Computed values

With DFT-PBEsol, we obtain for ZnSiO3 (Ibam) (+2% biaxial strain in the (100) plane) a cell parameter a of 9.049 Å, a lattice parameter b of 11.14 Å, a cell parameter along the c axis of 5.606 Å, a density of 3.326 g/cm^3, an average nearest-neighbor distance of 1.698 Å and a shortest Si nearest-neighbour distance of 1.632 Å. Measurements on unstrained ZnSiO3 (ilmenite, R-3) find a density of 5.253 g/cm³ (X-ray density, powder X-ray diffraction).

Calculations on T′-Pr2CuO4 (I4/mmm) (+1.6% biaxial strain in the (001) plane) with DFT-PBE yield an atomic volume of 13.7 A^3/atom. In the lab, unstrained Pr2CuO4 (I4/mmm) shows a volume of 13.69 Å³/atom (diffraction).

With DFT-PBE, we obtain for a sheet of CrSe2 (+4% uniaxial strain in its plane, at right angles to a shortest lattice vector) a work function φ of 5.59 eV.

With SevenNet-0 (machine-learned potential), we obtain for Hf2VCN2 (P-3m1) an isotropic shear modulus μ (Hill approximation) of 65.36 GPa, a VRH-averaged elastic modulus E of 182.2 GPa, an elastic tensor component C11 of 366.8 GPa, an elastic tensor component C12 of 226.7 GPa, an elastic tensor component C13 of 246.2 GPa and an elastic tensor component C33 of 412.1 GPa.

Calculations on FeCoNi2 (R3m) with DFT-PBE yield a magnetic moment per atom of 1.43 μB per atom.

Calculations on GaInO3 (R3c) (+3% biaxial strain in the (0001) plane) with DFT-PBE yield a calculated energy gap of 1.03 eV. Measurements on unstrained GaInO3 (β-Ga2O3 type, C2/m) find a band gap of 3.3 eV (approximate).

Calculations on Fe3Sn (Fm-3m) with DFT (r2SCAN) yield an electronic density of states near the Fermi level (within about 0.2 eV) of 0.931 states/eV per atom, a mean magnitude of the group velocity on the Fermi surface of 3.047 10⁵ m/s, a spin polarization P close to the Fermi level of -65.53 % and a highest spin magnetic moment among all atomic sites of 2.791 μ_B. Experiment gives Fe3Sn (D0_19, P63/mmc) an ordered moment of 2.27 μB (for Fe, 77 K).

Calculations on Cs2IBr (Fm-3m) (-0.8% biaxial strain in the (001) plane) with SevenNet-0 (machine-learned potential) yield an E_strained − E_unstrained of 0.226 meV atom⁻¹ and a ⟨σ∥⟩ (tension positive) of -0.084 GPa.

With HSE06@PBE, we obtain for ordered Pb2ZnSe0.5Te2.5 (Pm) (-1.6% biaxial strain in the (010) plane) a calculated smallest direct gap of 1.341 eV.

With DFT-PBEsol, we obtain for MnS2 (Pnnm) (+0.75% uniaxial strain along [100]) a magnetic moment per atom of 0.00 μB per atom.

Calculations on MgCdS2 (R-3m) with TASK (remark: doubtful) yield a harmonic mean of the directional hole effective masses of 0.797 m0.

With DFT-PBEsol, we obtain for ordered GaAs0.75Sb0.25 (Cm) a cell parameter a of 13.54 Å, a lattice parameter b of 4.088 Å, a cell parameter along the c axis of 7.077 Å, a density of 5.386 g/cm^3, an average nearest-neighbor distance of 2.469 Å and a cell angle beta (conventional cell) of 100.1 deg.

With DFT-PBEsol, we obtain for ordered W0.5Mo0.5Se3 (P4mm) a calculated energy gap of 0.00 eV.

With DFT (r2SCAN), we obtain for Zr3WMo2N6 (P3m1) (at 15 GPa) an electronic density of states near the Fermi level (within about 0.4 eV) of 0.401 states/eV per atom.

With DFT-PBEsol, we obtain for CoPd (Pmmn) an electronic density of states near the Fermi level (within about 0.2 eV) of 1.110 states/eV per atom, a spin polarization P close to the Fermi level of -75.67 % and a highest spin magnetic moment among all atomic sites of 1.839 μ_B. As measured, CoPd (alloy, Fm-3m) has an ordered moment of 2 μB (for Co, neutron diffuse scattering).

Calculations on NbMnBC (Pnma) with DFT-PBE yield a cell parameter a of 6.333 Å, a lattice parameter b of 2.842 Å and a cell parameter along the c axis of 8.442 Å.